[DFT (LDA)] tetragonal ordered W0.75Mo0.25O3 (space group P4mm), at a pressure of 16 GPa (remark: doubtful: the gap is so narrow that the bands may be inverted): electron effective mass = 0.21 m_0
[PET-OMat-S (machine-learned potential)] hexagonal C2SiZr (space group P6_3mc): volume per atom = 13.6 Å³ per atom
[DFT-PBE] trigonal C3Nb3SiV (space group P3m1), under uniaxial strain of -3% in the [1-100] direction: volume per atom = 11.9 Å³ per atom
[SCAN] orthorhombic CoFe (space group Cmmm), under uniaxial strain of -1% in the [001] direction: volume per atom = 11.1 Å³ per atom; vs measured: unstrained CoFe (Pm-3m): volume 11.66 Å³/atom (diffraction)